First-principles data

Within LDA, M'-type yttrium tantalate (remark: doubtful: it includes the strain energy of another functional's geometry) is found to have an E_f of -3.6 eV per atom. Experimentally, YTaO4 (P2/c) has a formation enthalpy of -2067 kJ/mol, or -3.571 eV/atom (M' monoclinic, powder, 298 K, oxide melt solution calorimetry with literature oxide enthalpies).
Within r²SCAN, orthorhombic TaW in #65 (remark: doubtful: it includes the strain energy of another functional's geometry) is found to have an E_f of 0.0 eV per atom.